Simulation summary

Q: What does HSE06 give for ScSnSe2I (100) in I-4m2, #119 (9.0 Å film)?
A: The calculated minimum direct band gap is 2.079 eV.

Q: What does PBE give for Y2Sc2InN5 (110) in I4/mmm, #139 (7.1 Å film)?
A: The calculated minimum direct band gap is 0.493 eV.

Q: What does PBE+D2 give for zincblende SiGe (110) in F-43m, #216 (5.9 Å film, hydrogen-capped)?
A: The calculated minimum direct band gap is 1.535 eV.

Q: What does r2SCAN give for In3Ga2AlP6 (100) in C2, #5 (12.0 Å film)?
A: The calculated minimum direct band gap is 1.597 eV.

Q: What does PBE0 give for a 2D sheet of boron nitride (BN) in P-6m2, #187 (1 layer)?
A: The calculated minimum direct band gap is 6.824 eV.
Experimentally, BN (hexagonal (layered), P63/mmc) has a smallest direct gap of 6.42 eV (film, 300 K, photocurrent excitation spectroscopy).

Q: What does PBE give for Cd2Zn3S3Se2 (11-20) in R3m, #160 (3.9 Å film)?
A: The calculated minimum direct band gap is 2.502 eV.

Task: estimate the PBE result for CuGaSSe (010) in Cc, #9 (3.8 Å film).
Answer: calculated minimum direct band gap 2.135 eV
Experiment gives bulk CuGaSSe (I-42d) an optical gap of 1.92 eV (temperature not clearly stated, probably 77 K, absorption).

Task: estimate the HSE06 result for In2GaPAs2 (11-20) in P3m1, #156 (6.3 Å film).
Answer: calculated minimum direct band gap 1.460 eV

Task: estimate the LDA (VWN) result for a 2D sheet of SnSb2Te4 in R-3m, #166 (2 layers).
Answer: calculated minimum direct band gap 0.336 eV

Q: What does LDA give for alpha-plumbous fluoride in Pnma, #62?
A: The calculated minimum direct band gap is 4.382 eV.
When PbF2 (cubic, Fm-3m) is measured, the band gap is 5.0 eV.

Q: What does HSE06@PBE give for a 2D sheet of Janus SnSSe (2 layers)?
A: The calculated minimum direct band gap is 1.884 eV.

Q: What does HSE06 give for c-boron monophosphide?
A: The calculated minimum direct band gap is 4.374 eV.
Experiment gives BP (F-43m) a smallest direct gap of 4.25 eV (film, photo- and electroreflectance).

Task: estimate the PBE0 result for InScN2 in Cm, #8.
Answer: calculated minimum direct band gap 3.221 eV

Q: What does HSE03 give for GeSc2Te4 (100) in I-4m2, #119 (8.9 Å film)?
A: The calculated minimum direct band gap is 0.995 eV.

Task: estimate the HSE06@PBE result for HfZrS2Se2 in Cm, #8.
Answer: calculated minimum direct band gap 1.506 eV

Q: What does HSE06@PBE give for a 2D sheet of In2SeS in P63mc, #186 (1 layer)?
A: The calculated minimum direct band gap is 2.526 eV.

Task: estimate the HSE06 result for GeSi5 (100) in Imm2, #44 (5.8 Å film, hydrogen-capped).
Answer: calculated minimum direct band gap 2.224 eV

Q: What does HSE06@PBE give for thenardite (disodium sulfate) in Fddd, #70?
A: The calculated minimum direct band gap is 7.043 eV.

Task: estimate the r2SCAN result for marcasite-type osmium diphosphide (010) (14.7 Å film).
Answer: calculated minimum direct band gap 0.793 eV

Task: estimate the HSE06@PBE result for the (0001) surface of corundum-type In2O3 in R-3c (9.8 Å film).
Answer: calculated minimum direct band gap 2.642 eV
Experiment gives bulk In2O3 (cubic, Ia-3) a band gap of 2.8 eV.

Task: estimate the PBE result for the (11-20) surface of magnesium germanium nitride (MgGeN2) in R3m, #160 (4.8 Å film).
Answer: calculated minimum direct band gap 0.710 eV
In experiments on MgGeN2 (Pna21), the band gap is 4.28 eV (film, optical transmittance).

Task: estimate the PBE0@PBE result for the (010) surface of yttrium orthotantalate (YTaO4) in P2/c, #13 (16.1 Å film).
Answer: calculated minimum direct band gap 7.043 eV
In experiments on bulk YTaO4 (C2/c), the band gap is 5.0 eV (transmittance).

Task: estimate the r2SCAN result for In3GaP4 in Cm, #8.
Answer: calculated minimum direct band gap 1.015 eV
In experiments on In0.75Ga0.25P (P63mc), the band gap is 1.6 eV (nanostructure, 10 K, photoluminescence assigned to band-to-band emission).

Q: What does LDA give for InAlN2 in P3m1?
A: The calculated minimum direct band gap is 1.012 eV.
In experiments on Al0.5In0.5N (alloy, wurtzite, P63mc), the optical gap is 2.56 eV (film, sputtered on sapphire, degenerate n-type 10^20-10^21 cm-3, Burstein-Moss shifted).